DFT results

compound, symmetry, functional, electronic permittivity, measured
scheelite-type strontium molybdate(VI), -, DFT (LDA), 3.88, -
BaMgF₄ (barium magnesium tetrafluoride), Cmc2₁, DFT-PBEsol, 2.34, -
fluorite CdF2, Fm-3m, HSE06+D3, 2.51, electronic permittivity 2.4
K₂Mo₂O₇ (dipotassium dimolybdate), P1̄, PBE+D3, 3.27, -
alpha-trilithium borate, -, DFT-PBE, 2.63, -
brucite MDH, P3̄m1, PBE0, 2.41, "electronic permittivity 2.5 (brucite, single crystal, along c, square of measured refractive index)"
BaY₂CuO₅ (Y-211), Pnma, DFT-PBE, 6.24, -
Y₃Fe₅O₁₂ (yttrium iron garnet), Ia3̄d, BLYP, 9.54, "electronic permittivity 5 (garnet, approximate value)"